tetragonal Ti4Se5 in I4/m by TM -> DOS within ~0.2 eV of E_F 0.795 states/eV per atom
trigonal ordered Hf0.25Ti0.5Zr0.25N in P3m1 by HISS -> DOS within ~0.2 eV of E_F 0.257 states/eV per atom
tetragonal LaOsSi3 in I4mm by rev-vdW-DF2 -> DOS within ~0.2 eV of E_F 0.377 states/eV per atom
Ti2SSe2Te in P3m1 by LDA (VWN) -> DOS within ~0.2 eV of E_F 0.380 states/eV per atom
orthorhombic Nb2PtAu in Cmmm by revTPSS -> DOS within ~0.2 eV of E_F 0.655 states/eV per atom, average v_F 5.047 10⁵ m/s
ZrTiAs2O in C2/m by MVS -> DOS within ~0.2 eV of E_F 0.180 states/eV per atom
trigonal In2Ga2NSb3 in P3m1, shear strain of +3.6% between the [11-20] and [0001] directions by r²SCAN -> DOS within ~0.2 eV of E_F 0.142 states/eV per atom, E(ε) − E(0) 2.513 meV atom⁻¹, τ_shear 0.838 GPa
tetragonal LaIr2Ga2 in I4/mmm by HSE06 -> DOS within ~0.2 eV of E_F 0.372 states/eV per atom
hexagonal Cu3Sn in P63/mmc, shear strain of +2.25% between the [1-100] and [11-20] directions by r2SCAN+rVV10 -> DOS within ~0.2 eV of E_F 0.273 states/eV per atom, E(ε) − E(0) 0.369 meV atom⁻¹, τ_shear 0.492 GPa
orthorhombic Y2PtAu in Amm2 by HSE06 -> DOS within ~0.2 eV of E_F 0.510 states/eV per atom, average v_F 5.516 10⁵ m/s
trigonal Cu2Ga2Ge in P-3m1 by PBEsol -> DOS within ~0.2 eV of E_F 0.349 states/eV per atom, polarization-averaged intraband plasma energy 7.555 eV, ab-plane unscreened plasma frequency 7.632 eV, unscreened plasma frequency along c 7.400 eV, ⟨ρλ⟩ (orientational average) 8.626 10⁻¹⁶ Ω m², in-plane ρλ product 8.393 10⁻¹⁶ Ω m²
Heusler YPd2Sn, at 2.5 GPa by r2SCAN+SOC -> DOS within ~0.2 eV of E_F 0.471 states/eV per atom, average v_F 5.332 10⁵ m/s
rhombohedral Sr2Rh3Zn in R-3m by HSE06 -> DOS within ~0.2 eV of E_F 0.332 states/eV per atom
tetragonal Sc2AsSe in P4/mmm by LDA -> DOS within ~0.2 eV of E_F 0.382 states/eV per atom, average v_F 6.368 10⁵ m/s, Hill shear modulus 62.76 GPa, E_VRH 155.7 GPa, C11 177.2 GPa, C12 93.44 GPa
Ru3CdAl4 in Pmmm by PBEsol -> DOS within ~0.2 eV of E_F 0.315 states/eV per atom, Hill shear modulus 84.39 GPa, E_VRH 218.6 GPa, polycrystalline Poisson's ratio ν (Hill average) 0.295, longitudinal wave velocity of the polycrystalline aggregate 6.122 km s⁻¹, transverse wave speed c_T in a polycrystalline solid 3.300 km s⁻¹
hexagonal ScHf2B6 in P6/mmm by HSE06 -> DOS within ~0.2 eV of E_F 0.123 states/eV per atom
monoclinic PtAg4Sn in C2/m by HSE06 (remark: doubtful) -> DOS within ~0.2 eV of E_F 0.261 states/eV per atom
monoclinic NbPt in P2/m, at the lattice parameters of NbCu by HISS -> DOS within ~0.2 eV of E_F 0.324 states/eV per atom
cubic TaNi2Al in Fm-3m, (001) plane strained biaxially by -0.5% by WC -> DOS within ~0.2 eV of E_F 0.583 states/eV per atom, average v_F 3.607 10⁵ m/s
orthorhombic ordered Sn0.2Ge0.8 in Imma, (100) plane strained biaxially by +2.4% by PBEsol -> DOS within ~0.2 eV of E_F 0.094 states/eV per atom, E(ε) − E(0) 10.38 meV atom⁻¹, mean in-plane normal stress in the tension-positive convention 2.549 GPa
trigonal V3S2Se4 in P-3m1 by PBEsol+SOC -> DOS within ~0.2 eV of E_F 0.546 states/eV per atom, largest atomic spin magnetic moment 0.802 μB, largest orbital moment magnitude on any atom 0.007 μB
tetragonal MgLaSn in I4/mmm by MS-PBEl (remark: doubtful: the average over energy may be far from the value at the Fermi level itself, and can even change the other way) -> DOS within ~0.2 eV of E_F 0.494 states/eV per atom
AlB2-type MgB2, uniaxially strained by -3% along [11-20] by r²SCAN -> DOS within ~0.2 eV of E_F 0.211 states/eV per atom, average v_F 8.852 10⁵ m/s, tension-positive uniaxial stress -12.73 GPa
hexagonal Hf4AgGaN2 in P-6m2 by LDA -> DOS within ~0.2 eV of E_F 0.436 states/eV per atom
Pd by HSE06 -> DOS within ~0.2 eV of E_F 1.523 states/eV per atom, average v_F 3.719 10⁵ m/s
trigonal In3Sb2 in P-3m1 by HSE03 -> DOS within ~0.2 eV of E_F 0.307 states/eV per atom
TaMoW6 in Cmmm by BLYP -> DOS within ~0.2 eV of E_F 0.474 states/eV per atom
HfZn2Ge in P4/mmm by SCAN+rVV10 -> DOS within ~0.2 eV of E_F 0.314 states/eV per atom, average v_F 8.095 10⁵ m/s
cubic NbRuCuAl in F-43m by LDA -> DOS within ~0.2 eV of E_F 0.923 states/eV per atom, average v_F 2.573 10⁵ m/s, Hill shear modulus 44.08 GPa, E_VRH 123.8 GPa, C11 236.4 GPa, C12 203.7 GPa
tetragonal TaIr2Cu in I4/mmm, (001) plane strained biaxially by +0.8% by r²SCAN -> DOS within ~0.2 eV of E_F 0.455 states/eV per atom, average v_F 5.778 10⁵ m/s, E(ε) − E(0) 1.118 meV atom⁻¹, mean in-plane normal stress in the tension-positive convention 1.656 GPa
cubic Ta in Im-3m by optB86b-vdW -> DOS within ~0.2 eV of E_F 1.362 states/eV per atom, average v_F 5.929 10⁵ m/s, polarization-averaged intraband plasma energy 8.919 eV, ⟨ρλ⟩ (orientational average) 4.206 10⁻¹⁶ Ω m² [measured: plasma energy 7.2 eV (295 K, Drude fit)]
tetragonal ScPtPd2 in P4/mmm, at 5 GPa by HSE06 -> DOS within ~0.2 eV of E_F 0.443 states/eV per atom, average v_F 5.403 10⁵ m/s